monoclinic AlVSe₄ (space group P2/m, no. 10) (using the AlTaSe₄ cell parameters) was studied in rev-vdW-DF2, where its net magnetization equals 0.06 μ_B/atom. cubic Sr₃NiO₄ (space group Pm3̄m, no. 221) was studied in LC-ωPBE (remark: not the ground state), where its net magnetization equals 0.25 μ_B/atom. Within BEEF-vdW, hexagonal ScTiCu (space group P6̄2m, no. 189) is found to have a net magnetization of 0.23 μ_B/atom. rhombohedral TaRu₂CrN₄ (space group R3m, no. 160) was studied in HSE06 hybrid DFT, where its net magnetization equals 0.38 μ_B/atom. Within DFT (PBEsol), tetragonal Ti₅FeZn₄ (space group P4/mmm, no. 123) (using the Zr₅FeZn₄ cell parameters) is found to have a net magnetization of 0.05 μ_B/atom. Within vdW-DF2, trigonal V₂MoO₆ (space group P3̄1m, no. 162) is found to have a net magnetization of 0.44 μ_B/atom. Within PBEsol+SOC, cubic HfFe₄Al (space group F4̄3m, no. 216) (↑↑↓↓ spin order) is found to have a net magnetization of 0.00 μ_B/atom. Within DFT-LDA, tetragonal Ru₂CoAl₂ (space group I4/mmm, no. 139) is found to have a net magnetization of 0.50 μ_B/atom. Within PBEsol+SOC, hexagonal SrCoSb (space group P6₃/mmc, no. 194) (using the SrPdSb cell parameters) is found to have a net magnetization of 0.47 μ_B/atom. Within DFT (PBEsol), hexagonal Fe₂Ni₇ (space group P6̄2m, no. 189) is found to have a net magnetization of 1.05 μ_B/atom. Within HSE06 hybrid DFT, tetragonal Sc₅Co₄Sb (space group P4/mmm, no. 123) (FM) is found to have a net magnetization of 0.12 μ_B/atom. tetragonal TaCrIr₆ (space group P4/mmm, no. 123) was studied in revTPSS, where its net magnetization equals 0.18 μ_B/atom. trigonal CsMoSO₆ (space group P312, no. 149) was studied in SOGGA, where its net magnetization equals 0.03 μ_B/atom. rhombohedral Ca₃Co₂O₆ (space group R3̄c, no. 167) was studied in DFT (PBEsol), where its net magnetization equals 0.36 μ_B/atom. In the lab, it shows a saturation moment per atom of 0.4364 μB (Ca3Co2O6-type chain structure, magnetization). Within DFT (PBEsol), cubic LaCoZn₃ (space group Pm3̄m, no. 221) is found to have a net magnetization of 0.02 μ_B/atom. tetragonal FeCo₂Ni₉ (space group P4/mmm, no. 123) (at 4 gigapascals) was studied in HSE06 hybrid DFT (remark: doubtful: the cells may be in different spin or electronic states, so their differences needn't come from the stated change), where its net magnetization equals 1.17 μ_B/atom.